{"formula": "MgZnGe2O6", "sg": "R3", "xc": "PBEsol", "bulk modulus [GPa]": 179}
{"formula": "CuAlGaS3Br", "sg": "Cm", "case": "+4.5% [001]/[010] shear strain", "xc": "HSE06", "calculated smallest direct gap [eV]": 2.465}
{"formula": "lanthanum gold antimonide LaAuSb", "sg": "P6_3mc", "observed": "LaAuSb (P63/mmc): volume 26.13 Å³/atom (295 K, diffraction)", "xc": "MACE-MPA-0 (machine-learned potential)", "volume [Å³/atom]": 27.7}
{"formula": "lithium nitride Li3N", "sg": "Pm-3m", "case": "+2% strain along the [001] axis, no transverse cell relaxation", "xc": "BEEF-vdW", "energy relative to the unstrained cell [meV/atom]": 1.705, "uniaxial stress, positive in tension [GPa]": 2.161}
{"formula": "Ti3TaNb2W3Al3", "sg": "Imm2", "case": "+2% (001) biaxial strain", "xc": "PET-OMat-S+D3(BJ) (machine-learned potential)", "remark": "without LO-TO splitting", "top optical phonon [cm-1]": 339}
{"formula": "niobium vanadium boride NbVB8", "sg": "C2/m", "xc": "PBEsol", "remark": "doubtful: it relaxed to a cell whose proportions differ from the given one's by over 8%", "energy of formation [eV/atom]": -0.20}
{"formula": "Si5C", "sg": "P3m1", "case": "at 6 GPa", "xc": "PBEsol", "volume [Å³/atom]": 15.7}
{"formula": "iridium palladium oxide IrPdO2", "sg": "R-3m", "xc": "PET-OMAD-S (machine-learned potential)", "lowest optical phonon at the zone centre (negative if imaginary) [cm⁻¹]": 123.2}
{"formula": "bismuth fluoride BiF3", "sg": "Cmcm", "xc": "BEEF-vdW", "calculated smallest direct gap [eV]": 4.979}
{"formula": "CuHg2As2O8", "sg": "P-1", "xc": "HSE06", "remark": "doubtful: two programs disagree under PBEsol", "volume [Å³/atom]": 15.3}
{"formula": "indium aluminum nitride In2AlN3", "sg": "P-3m1", "case": "+0.8% (0001) biaxial strain", "xc": "GLLB-SC", "calculated smallest direct gap [eV]": 2.014}
{"formula": "Si3Ge2Sn", "sg": "I-4m2", "case": "-3.6% uniaxial strain along [001]", "xc": "PET-MAD-S 1.6 (machine-learned potential)", "volume [Å³/atom]": 22.9}
{"formula": "Sn", "sg": "P-62m", "xc": "r2SCAN", "density of states within about 0.2 eV of the Fermi level [states/eV per atom]": 0.559}
{"formula": "V-Rh-Ni compound V6RhNi", "sg": "Pm-3", "xc": "r2SCAN+SOC", "volume [Å³/atom]": 12.9}
{"formula": "Li6YLuP4", "sg": "C2/m", "case": "on the lattice of Li6YLuAs4", "xc": "HISS", "calculated band gap [eV]": 1.26}
{"formula": "Cs4SiGeS6", "sg": "Cm", "case": "at 2 GPa", "xc": "PET-MAD-S 1.6+D3(BJ) (machine-learned potential)", "lowest optical phonon at the zone centre (negative if imaginary) [cm⁻¹]": 23.18}